Simulation summary

Lu$_2$Al$_2$GaN$_5$ (space group R$\bar{3}$m) by PBE0 -> lowest optical phonon at the zone centre (negative if imaginary) 62.21 cm⁻¹
GaAl$_2$N$_3$ (space group Imm2), at 12 GPa by r2SCAN -> calculated band gap 3.90 eV; vs expt.: GaAl2N3 (alloy, P63mc): band gap 4.87 eV (film, optical transmittance and reflectance)
Rb$_2$CdF$_2$Br$_2$ (space group I4/mmm) by r²SCAN+D3(BJ) -> energy of formation -2.32 eV/atom
PdAg (space group P$\bar{6}$m2) by MACE-MPA-0 (machine-learned potential) -> volume 16.5 Å³/atom
Hf2TaNbGe2 (space group P-4m2) by rev-vdW-DF2 -> volume 18.4 Å³/atom
ScCoRhSi2 (space group I-4m2) by SevenNet-l3i5 (machine-learned potential) -> volume 14.8 Å³/atom
Cd$_2$Hg$_2$ZnSe$_5$ (space group R3m) by revTPSS (remark: doubtful: it includes the strain energy of another functional's geometry) -> energy of formation -0.39 eV/atom
MgYZnGe$_2$ (space group P3m1) by r2SCAN -> density 5.007 g/cm³, mean distance to the nearest neighbour 2.673 Å, lattice constant a 4.248 Å, lattice constant c 6.873 Å, mean distance from the Zn site to its 4 nearest neighbours 2.625 Å
MgPb3SnTe5 (space group R3m) by mBEEF -> hole mass (harmonic mean over directions) 0.106 m_e
Zn$_3$Sc$_2$O$_6$ (space group R3m) by r²SCAN+rVV10 -> volume 12.0 Å³/atom
Hf2Nb5VS12 (space group P1) by r²SCAN-L (remark: doubtful: it includes the strain energy of another functional's geometry) -> energy of formation -1.25 eV/atom
TaNbWMo (space group I4/mmm), -1.5% biaxial strain in the (001) plane by r2SCAN (remark: without LO-TO splitting) -> top optical phonon 256 cm-1
M-YTaO4 (space group C2/c) by LDA (remark: doubtful: it includes the strain energy of another functional's geometry) -> energy of formation -3.65 eV/atom; vs expt.: formation enthalpy -2067 kJ/mol (powder, 298 K, oxide melt solution calorimetry)
Ge$_4$Te$_4$SSe$_3$ (space group Cm) by rVV10 -> density 5.338 g/cm³, mean distance to the nearest neighbour 2.651 Å, lattice constant a 15.87 Å, lattice constant b 7.984 Å, lattice constant c 5.292 Å, β of the conventional cell 96.86 °
Al$_4$PAsSb$_2$ (space group Cm) by r2SCAN -> density 3.736 g/cm³, mean distance to the nearest neighbour 2.476 Å, lattice constant a 13.82 Å, lattice constant b 4.152 Å, lattice constant c 7.191 Å, β of the conventional cell 99.99 °
YSc$_3$P$_4$ (space group Pm$\bar{3}$m) by PBEsol -> energy of formation -1.55 eV/atom